Simulation summary

We ran PBE+D3(BJ) on ordered Mg$_{0.5}$Cd$_{0.5}$Cl$_{2}$ in C2/m and found that its cell parameter a is 11.84 angstrom, its b is 3.722 angstrom, its unit-cell edge length c is 6.497 angstrom, its theoretical density is 3.286 g/cm3, its ⟨d$_{NN}$⟩ is 2.538 angstrom and its angle β between the conventional lattice vectors a and c is 100.6 degrees.

When TiPt$_{2}$PdSi$_{4}$ in Pm is calculated with r²SCAN, the cell parameter a is 5.554 angstrom, the b is 3.522 angstrom, the unit-cell edge length c is 6.222 angstrom and the angle β between the conventional lattice vectors a and c is 90.35 degrees.

We ran GGA-PBE on substitutional Cd on the Li site in LiZnSb in Pmmn (under +0.5% of biaxial strain in the (100) plane, 1 in 8) and found that its cell parameter a is 4.386 angstrom, its b is 4.329 angstrom, its unit-cell edge length c is 6.815 angstrom, its average distance from the impurity site to the 9 nearest atoms is 3.164 angstrom and its per-atom volume change ΔV/V$_{0}$ is 2.035 %.

When AlOCl in Pmmn is calculated with r²SCAN+D3(BJ), the cell parameter a is 3.134 angstrom, the b is 3.610 angstrom, the unit-cell edge length c is 7.757 angstrom, the theoretical density is 2.968 g/cm3, the ⟨d$_{NN}$⟩ is 2.000 angstrom and the average interlayer spacing is 7.757 angstrom. When it is measured, a = 3.61, b = 3.62, c = 7.67 Å (diffraction, on the paper's own axes) and the density is 2.6 g/cm³ (powder, X-ray density, X-ray diffraction).

We ran GGA-PBE on ordered Sn$_{0.25}$Ge$_{0.75}$ in P6$_{3}$mc and found that its cell parameter a is 4.230 angstrom and its unit-cell edge length c is 13.88 angstrom.

We ran GGA-PBEsol on Ti substituting for Ta (next to 1 B and 5 C) in Hf3Ta3BC5 in Cm (11.1% Ti) and found that its cell parameter a is 13.96 angstrom, its b is 3.202 angstrom, its unit-cell edge length c is 6.424 angstrom, its average distance from the impurity site to the 6 nearest atoms is 2.233 angstrom and its per-atom volume change ΔV/V$_{0}$ is -0.347 %.

When Mg substituting for Zn in CdZnO2 in P3m1 (25% Mg) is calculated with r²SCAN, the cell parameter a is 3.390 angstrom, the unit-cell edge length c is 5.648 angstrom, the average distance from the impurity site to the 4 nearest atoms is 2.008 angstrom and the per-atom volume change ΔV/V$_{0}$ is -0.004 %.

We ran GGA-PBEsol on AlCu in R-3m and found that its cell parameter a is 2.749 angstrom, its unit-cell edge length c is 12.21 angstrom, its theoretical density is 5.641 g/cm3, its ⟨d$_{NN}$⟩ is 2.581 angstrom and its minimum interatomic distance is 2.581 angstrom. Experiment gives AlCu (body-centered orthorhombic) a density of 5.13 g/cm³.

When LuGa$_{3}$ in Pm-3m is calculated with r²SCAN, the cell parameter a is 4.171 angstrom. In experiments on LuGa3 (Pm-3m), a = 4.169 Å (diffraction).

We ran r²SCAN on SrBiO$_{2}$Cl in Cmcm and found that its cell parameter a is 5.733 angstrom, its b is 12.46 angstrom and its unit-cell edge length c is 5.613 angstrom. As measured, it has a = 5.711, b = 12.408, c = 5.589 Å (powder X-ray diffraction, on the paper's own axes).

When Sn4GeSi3 in Pm is calculated with GGA-PBE, the cell parameter a is 7.460 angstrom, the b is 4.288 angstrom, the unit-cell edge length c is 7.520 angstrom and the angle β between the conventional lattice vectors a and c is 109.5 degrees.

When ordered Mg$_{0.25}$Cd$_{0.25}$Zn$_{0.5}$S in Pm is calculated with GGA-PBE, the cell parameter a is 5.613 angstrom, the b is 3.967 angstrom and the unit-cell edge length c is 7.993 angstrom.

We ran r²SCAN+D3(BJ) on Bi substituting for Ti in 1T-TiS2 in P-3m1 (1 in 9) and found that its cell parameter a is 3.480 angstrom, its unit-cell edge length c is 5.633 angstrom, its average distance from the impurity site to the 6 nearest atoms is 2.650 angstrom and its per-atom volume change ΔV/V$_{0}$ is 3.580 %.

When Nb4C3 in R-3m is calculated with GGA-PBEsol, the cell parameter a is 3.121 angstrom and the unit-cell edge length c is 30.41 angstrom. In experiments on Nb4C3 (R-3m), a = 3.14, c = 30.1 Å (laitakarite type).

When substitutional C on the N site (next to 1 Al and 3 Ga) in ordered Ga$_{0.5}$Al$_{0.5}$N in R3m (1 in 14) is calculated with GGA-PBE, the cell parameter a is 3.166 angstrom, the unit-cell edge length c is 15.63 angstrom, the average distance from the impurity site to the 4 nearest atoms is 1.965 angstrom and the per-atom volume change ΔV/V$_{0}$ is 0.964 %.

We ran GGA-PBE on rock-salt PbTe in Fm-3m and found that its cell parameter a is 6.566 angstrom. Experimentally, it has a = 6.439 Å (rock-salt).

We ran PBE+D3(BJ) on ordered GaSe$_{0.5}$S$_{0.5}$ in P3m1 and found that its cell parameter a is 3.692 angstrom and its unit-cell edge length c is 31.40 angstrom.

We ran GGA-PBE on InGaS$_{3}$ in P1 and found that its cell parameter a is 3.808 angstrom, its b is 7.378 angstrom and its unit-cell edge length c is 8.269 angstrom.

We ran GGA-PBEsol on substitutional Cs on the Sr site in BaSrTiSnO$_{6}$ in F-43m (1 in 4) and found that its cell parameter a is 8.075 angstrom, its average distance from the impurity site to the 12 nearest atoms is 2.979 angstrom and its per-atom volume change ΔV/V$_{0}$ is 1.236 %.

We ran GGA-PBEsol on In substituting for Mg in wurtzite MgO in P63mc (1 in 18) and found that its cell parameter a is 3.311 angstrom, its unit-cell edge length c is 5.124 angstrom, its average distance from the impurity site to the 4 nearest atoms is 2.139 angstrom and its per-atom volume change ΔV/V$_{0}$ is 2.802 %.

We ran PBE+D3(BJ) on NbWS$_{3}$Se in P3m1 and found that its cell parameter a is 3.253 angstrom and its unit-cell edge length c is 12.21 angstrom.

We ran GGA-PBE on substitutional Lu on the Ag site in Heusler LiAg$_{2}$In (1 in 16) and found that its cell parameter a is 6.698 angstrom, its average distance from the impurity site to the 8 nearest atoms is 3.080 angstrom and its per-atom volume change ΔV/V$_{0}$ is 2.812 %.

When Ge is calculated with GGA-PBE, the cell parameter a is 5.767 angstrom, the theoretical density is 5.031 g/cm3, the ⟨d$_{NN}$⟩ is 2.497 angstrom and the average distance between Ge and its 4 nearest neighbours is 2.497 angstrom. Experiment gives it a = 5.658 Å (diamond, table headed low temperature) and a density of 5.32 g/cm³ (α).

When substitutional Zr on the Nb site in NbMoRu$_{2}$ in P4/mmm (1 in 8) is calculated with GGA-PBEsol, the cell parameter a is 2.865 angstrom, the unit-cell edge length c is 7.322 angstrom, the average distance from the impurity site to the 12 nearest atoms is 2.876 angstrom and the per-atom volume change ΔV/V$_{0}$ is 0.774 %.